Calculated properties

Pd5Cu3 [P4/mmm] by MACE-MPA-0 (machine-learned potential) -> elastic stiffness c44 92.18 GPa, VRH Poisson's ratio 0.355, longitudinal wave velocity of the polycrystalline aggregate 4.354 km s⁻¹, isotropic aggregate VS 2.064 km s⁻¹, Debye temperature from elastic constants 285.1 K
NiCu6Ge [P-6m2] by SevenNet-l3i5 (machine-learned potential) -> elastic stiffness c44 39.03 GPa, VRH Poisson's ratio 0.383, longitudinal wave velocity of the polycrystalline aggregate 4.977 km s⁻¹, isotropic aggregate VS 2.169 km s⁻¹, Debye temperature from elastic constants 318.2 K
Ta2CoIrSi2 [P-4m2] by SevenNet-0 (machine-learned potential) -> elastic stiffness c44 28.12 GPa, VRH Poisson's ratio 0.427, longitudinal wave velocity of the polycrystalline aggregate 4.598 km s⁻¹, isotropic aggregate VS 1.644 km s⁻¹, Debye temperature from elastic constants 219.4 K
Ru8Ag [I4/mmm] by MACE-MPA-0 (machine-learned potential) -> elastic stiffness c44 170.2 GPa, VRH Poisson's ratio 0.262, longitudinal wave velocity of the polycrystalline aggregate 5.924 km s⁻¹, isotropic aggregate VS 3.364 km s⁻¹, Debye temperature from elastic constants 458.6 K
CaAgBi [P4/nmm] by PET-OMat-S (machine-learned potential) -> elastic stiffness c44 11.46 GPa, VRH Poisson's ratio 0.325, longitudinal wave velocity of the polycrystalline aggregate 2.878 km s⁻¹, isotropic aggregate VS 1.464 km s⁻¹, Debye temperature from elastic constants 161.5 K [lab value: CaAgBi (P63mc): Debye temperature = 185 K (single crystal, calorimetric, low-temperature Cp/T fit with T^3 and T^5 terms)]
MnMoCo6Ga4 [I4/mmm] by SevenNet-0 (machine-learned potential) -> elastic stiffness c44 78.70 GPa, VRH Poisson's ratio 0.381, longitudinal wave velocity of the polycrystalline aggregate 5.155 km s⁻¹, isotropic aggregate VS 2.261 km s⁻¹, Debye temperature from elastic constants 330.4 K
BaSrLi2Sb2 [P-3m1] by PET-MAD-S 1.6 (machine-learned potential) -> elastic stiffness c44 25.91 GPa, VRH Poisson's ratio 0.203, longitudinal wave velocity of the polycrystalline aggregate 3.779 km s⁻¹, isotropic aggregate VS 2.307 km s⁻¹, Debye temperature from elastic constants 244.3 K
Al6N2P3As [P3m1] by r2SCAN -> elastic stiffness c44 46.02 GPa, VRH Poisson's ratio 0.292, empirically estimated Vickers hardness 7.602 GPa, longitudinal wave velocity of the polycrystalline aggregate 7.703 km s⁻¹, isotropic aggregate VS 4.178 km s⁻¹, Debye temperature from elastic constants 538.1 K